Computed values

Crystal & Symmetry & Case & experimental value & Functional & Remark & Result \\
\hline
KHf2S4 & P21/m & - & - & PBEsol & - & calculated E$_g$ 0.00 eV \\
ordered Ba$_{0.75}$Sr$_{2.25}$BiIBr$_2$ & P4/mmm & - & - & HSE06 & - & calculated smallest direct gap 1.53 eV; calculated E$_g$^SOC 1.21 eV; mass density 4.45 g/cc; energy relative to the most stable decomposition products 46 meV atom⁻¹ \\
BaSm$_2$PdO$_5$ & P4/mbm & - & volume 14.52 Å³/atom (diffraction) & r²SCAN & - & volume 14.6 Å3/atom \\
Ba2LuSi2O6F3 & P4/mmm & - & - & r²SCAN & - & mass density 4.46 g/cc; energy relative to the most stable decomposition products 110 meV atom⁻¹; cohesive energy E$_c$ 6.16 eV per atom \\
CsLuF$_4$ & Pmma & (001) face & - & r²SCAN & - & γ$_{surf}$ 0.23 J m-2 \\
HfGe$_2$ & Fddd & - & - & r²SCAN & - & magnetization M 0.00 μB per atom \\
Mg8Hg7RhTe16 & R3m & - & - & r²SCAN+rVV10 & - & largest site-resolved magnetic moment 1.38 Bohr magnetons; magnetic polarization J 0.00 T; energy by which FM order is favored over the best competing order -91 meV per magnetic atom \\
Pb$_5$O$_8$ & C2/m & - & - & r²SCANh & - & calculated E$_g$ 2.02 eV \\
ZrSnO$_3$ & R$\bar{3}$ & - & - & r²SCAN & - & heat of formation -2.67 eV per atom \\
Sm$_3$IrIn$_5$ & P$\bar{6}$2m & neutral In monovacancy (V$_{In}$) & - & PBEsol & 4f moments left out & change in net spin moment caused by a single vacancy 0.00 Bohr magnetons \\
Ca$_2$TiGeO$_6$ & P2$_1$/c & Cu at an interstitial site (Cu$_{i}$) & - & r²SCAN, against HSE06's band edges & - & ionization energy of the deepest defect level, measured from the nearer band edge 2.15 eV \\
Pd2Pt4Au3 & C2/m & - & - & r²SCAN & - & magnetization M 0.00 μB per atom \\
Ti$_9$Cd$_2$Tl$_2$Al$_2$C$_5$ & R3m & - & - & r²SCAN+rVV10 & - & mass density 6.60 g/cc; energy relative to the most stable decomposition products 29 meV atom⁻¹; cohesive energy E$_c$ 5.57 eV per atom; N(E$_F$) 0.32 per eV per atom \\
NaAgNi$_2$V$_2$O$_8$ & P$\bar{1}$ & - & - & HSE06 & - & calculated smallest direct gap 3.78 eV; calculated E$_g$^SOC 3.74 eV \\
ThHfO4 & P-4m2 & - & - & r²SCAN & - & volume 12.7 Å3/atom \\
Ca15Ge9O32 & P1 & compare: mixture & - & BEEF-vdW against the same mixture relaxed again & - & formation energy from competing phases (BEEF-vdW) 13 meV atom⁻¹ \\
Tl$_{23}$Cu$_8$TcBr$_{48}$ & P$\bar{1}$ & - & - & r²SCAN+U+rVV10 & - & bulk modulus B 30 GPa \\
Bi$_2$S$_3$ & R$\bar{3}$m & - & Bi2S3 (Pnma): volume 24.91 Å³/atom (diffraction) & r²SCAN+rVV10 & - & volume 26.2 Å3/atom \\
Sc$_5$Ir$_3$ & P4/ncc & - & - & r²SCAN & - & bulk modulus B 113 GPa \\
La$_4$Rh$_2$Au & I$\bar{4}$2d & - & - & r²SCAN+rVV10 & - & elongation of the Wulff polyhedron 1.09; flatness of the equilibrium crystal habit 1; percentage of total facet area from the dominant form in the equilibrium morphology 32 %; average surface energy γ$_{avg}$ of the Wulff particle 1.02 J m-2; formation energy of a 5-nanometer particle -0.510 eV per atom; equilibrium morphology sphericity 0.97 \\
Mg$_3$Se$_2$S & Cmc2$_1$ & (100) face & - & r²SCAN+rVV10 & - & VBM depth below vacuum 6.69 eV \\
TiMnSb & P4/nmm & - & - & r²SCAN & - & mass density 6.41 g/cc; energy relative to the most stable decomposition products 25 meV atom⁻¹; cohesive energy E$_c$ 3.86 eV per atom; N(E$_F$) 0.62 per eV per atom \\
Ta$_3$V$_2$Si$_3$B & P6$_3$/mcm & - & - & LDA & - & bulk modulus B 242 GPa \\
Li5V12O30 & P2/m & - & - & r²SCAN & - & volume 11.3 Å3/atom \\
Sc7O6N2 & Fm-3m & - & - & r²SCAN & - & mass density 4.19 g/cc; energy relative to the most stable decomposition products 38 meV atom⁻¹; cohesive energy E$_c$ 6.81 eV per atom; N(E$_F$) 0.22 per eV per atom \\
Zr3NiBi7 & Pnma & - & - & r²SCAN & - & bulk modulus B 81 GPa \\
ThGe$_2$ & Cmcm & (001) face & - & r²SCAN & - & γ$_{surf}$ 1.00 J m-2 \\
Ca5Si4B30 & Cmmm & - & - & r²SCAN & - & volume 11.2 Å3/atom \\
Ba$_2$Sr(O$_2$)$_3$ & I4/mmm & - & - & r²SCAN+rVV10 & - & volume 15.5 Å3/atom \\
BiNb2S4 & C2/m & (001) surface & - & r²SCAN+rVV10 & - & γ$_{surf}$ 0.22 J m-2 \\
CaLu$_5$Sc$_5$SiO$_{18}$ & Pmc2$_1$ & - & - & r²SCAN0 & - & mass density 6.44 g/cc \\
chalcopyrite BeSnAs2 & I-42d & - & - & r²SCAN+rVV10 & - & modulus of rigidity 47 GPa; elastic modulus 115 GPa \\